[SevenNet-l3i5 (machine-learned potential)] SnPbZrNbO₆ in Imm2, #44, uniaxially strained by +3% along [100]: volume = 15 Å³ per atom
[rigid-ion Morse (force field)] TiSiO₄ in P2, #3: volume = 16 Å³ per atom
[SevenNet-l3i5 (machine-learned potential)] Mg₂CdFeO₄ in P4/mmm, #123, pressurized to 10 GPa: volume = 11 Å³ per atom
[PET-OMAD-S (machine-learned potential)] LuS in P6₃/mmc, #194: volume = 19 Å³ per atom [expt.: LuS (Fm-3m): volume 19.21 Å³/atom (diffraction)]
[DFT-PBEsol] Fe in Fm-3m (remark: doubtful): volume = 10 Å³ per atom [expt.: Fe (Im-3m): volume 11.77 Å³/atom (300 K, diffraction)]
[PET-MAD-S 1.6 (machine-learned potential)] Sr₂ZnN₂ in I4/mmm, #139, +1% equibiaxial strain in (001): volume = 19 Å³ per atom [expt.: unstrained Sr2ZnN2 (I4/mmm): volume 19.24 Å³/atom (diffraction)]
[PET-OMat-S (machine-learned potential)] AuBe5-type ZrNi5 in F-43m, -1.6% biaxial strain in the (111) plane: volume = 12 Å³ per atom
[SevenNet-0 (machine-learned potential)] Pt₂PdGe₂ in Amm2, #38, pressurized to 2.5 GPa: volume = 16 Å³ per atom
[SevenNet-l3i5 (machine-learned potential)] YSi2TaO8 in I-4m2: volume = 11 Å³ per atom
[MACE-MPA-0 (machine-learned potential)] MnV in Pm-3m: volume = 12 Å³ per atom [expt.: volume 12.19 Å³/atom (diffraction)]
[DFT-PBEsol] In₂S in Pn3̄m, #224: volume = 41 Å³ per atom
[DFT-PBE] CoNiB2 in Pmn21, -1.5% uniaxial strain along [100]: volume = 8 Å³ per atom